Q: What does GGA-PBEsol give for ordered Si$_{0.5}$Ge$_{0.5}$ (space group P-6m2)?
A: The cell volume per atom is 21.4 Å^3/atom.

Q: What does DFT-LDA give for GaSb (space group Immm)?
A: The cell volume per atom is 22.1 Å^3/atom.

Task: estimate the GGA-PBEsol result for ordered Mo$_{3}$Ga$_{0.5}$Al$_{0.5}$ (space group Pm-3).
Answer: cell volume per atom 14.9 Å^3/atom

Q: What does PBE+U give for Mn$_{4}$Ag$_{3}$O$_{8}$ (space group Pmmn)?
A: The cell volume per atom is 13.7 Å^3/atom.

Experiment gives Mn (I-43m) at ambient pressure a volume of 12.21 Å³/atom (298 K, diffraction).
Q: What does GGA-PBE give for Mn (space group Fmmm) (under 15 GPa)?
A: The cell volume per atom is 10.5 Å^3/atom.

Q: What does GGA-PBEsol give for Zn$_{2}$SnSiO$_{6}$ (space group R3)?
A: The cell volume per atom is 10.2 Å^3/atom.

Experiment gives unstrained CsHgBr3 (Pm-3m) a volume of 38.42 Å³/atom (diffraction).
Q: What does r²SCAN give for CsHgBr$_{3}$ (space group Pm-3m) (uniaxial strain ∥ [111]: -2%)?
A: The cell volume per atom is 35.1 Å^3/atom.

Q: What does SevenNet-0 (machine-learned potential) give for Fe$_{2}$Co$_{2}$Ni (space group R3m) (-4.5% equibiaxial strain in (0001))?
A: The cell volume per atom is 10.0 Å^3/atom.

Experiment gives unstrained HgS (P3221) a volume of 23.55 Å³/atom (diffraction).
Q: What does PBE+D3(BJ) give for cinnabar (HgS) (space group P3$_{2}$21) (-3% equibiaxial strain in (0001))?
A: The cell volume per atom is 22.9 Å^3/atom.

Task: estimate the rVV10 result for Pb$_{2}$Cr$_{2}$Te$_{5}$ (space group P-3m1).
Answer: cell volume per atom 29.8 Å^3/atom

Q: What does SevenNet-l3i5+D3(BJ) (machine-learned potential) give for WMoS$_{2}$Se$_{2}$ (space group P3m1) (-1.2% equibiaxial strain in (0001))?
A: The cell volume per atom is 18.4 Å^3/atom.

Task: estimate the DFT-LDA result for AlBAs$_{2}$ (space group C2/m).
Answer: cell volume per atom 17.6 Å^3/atom

When CuSe (P63/mmc) is measured, the volume is 19.31 Å³/atom (diffraction).
Task: estimate the SevenNet-l3i5 (machine-learned potential) result for CuSe (space group F-43m).
Answer: cell volume per atom 20.6 Å^3/atom

Q: What does SevenNet-0 (machine-learned potential) give for Sc$_{2}$In$_{2}$Al$_{3}$N$_{7}$ (space group R3m)?
A: The cell volume per atom is 10.6 Å^3/atom.

Task: estimate the GGA-PBEsol result for Hf$_{2}$MoWFe$_{8}$ (space group P3m1) (remark: doubtful).
Answer: cell volume per atom 12.4 Å^3/atom

Task: estimate the PET-OMat-S (machine-learned potential) result for Fe$_{2}$Co$_{2}$BC (space group Pm) (uniaxial strain ∥ [100]: +3%).
Answer: cell volume per atom 9.6 Å^3/atom

Task: estimate the WC result for ordered Na$_{0.5}$Li$_{0.5}$Cl (space group P4/mmm).
Answer: cell volume per atom 19.8 Å^3/atom

Task: estimate the r²SCAN result for Cs$_{3}$ZnBr$_{5}$ (space group I4/mcm).
Answer: cell volume per atom 39.6 Å^3/atom

Q: What does MACE-MPA-0 (machine-learned potential) give for ordered Mg$_{0.25}$Cd$_{0.75}$S (space group R3m) (uniaxial strain ∥ [0001]: +0.8%)?
A: The cell volume per atom is 25.6 Å^3/atom.

Experiment gives ZnSe (P63mc) a volume of 22.39 Å³/atom (diffraction).
Q: What does PBEsol+D3(BJ) give for wurtzite ZnSe (space group P6$_{3}$mc)?
A: The cell volume per atom is 21.7 Å^3/atom.

Task: estimate the GGA-PBEsol result for Mn3Ag2Cu5 (space group P4/mmm) (+0.8% biaxial strain in the (001) plane).
Answer: cell volume per atom 13.2 Å^3/atom

Task: estimate the GGA-PBE result for BaSrHf2O6 (space group P4/mmm).
Answer: cell volume per atom 14.6 Å^3/atom

Task: estimate the GGA-PBEsol result for ordered Ga$_{0.2}$Al$_{0.8}$Sb (space group Imm2) (-0.75% equibiaxial strain in (100)).
Answer: cell volume per atom 28.9 Å^3/atom

Task: estimate the GGA-PBE result for ScTlAs2 (space group P3m1) (at 4 GPa).
Answer: cell volume per atom 25.1 Å^3/atom